Calculations on YScSe2 (space group R-3m) with DFT (PBEsol) yield a K0 of 89 GPa.
Calculations on Li3Lu2ScTe6 (space group P-31m) with rMS-RPBEl yield a formation energy from the elements of -1.27 eV/atom.
Calculations on ordered Sr0.5Ca0.5I2 (space group Cmmm) with DFT (r2SCAN) yield a static εr of 7.0.
With DFT (PBEsol), we obtain for GaAuBi2 (space group R3m) (at 3 GPa) an atomic volume of 29.5 Å^3/atom.
With N12, we obtain for NbPt2 (space group Immm) an atomic volume of 15.6 Å^3/atom. Measurements on NbPt2 (Immm) find a volume of 15.60 Å³/atom (diffraction).
Calculations on KRbH2F4 (space group I422) with DFT (PBEsol) yield a static εr of 7.2.
Calculations on NbZr4TiN6 (space group P4mm) with AM05 yield a DOS near EF (about ±0.4 eV) of 0.380 states/eV per atom.
Calculations on HfSnO4 (space group Cmmm) ((1,1) superlattice) with DFT (LDA) yield a theoretical band gap of 2.26 eV.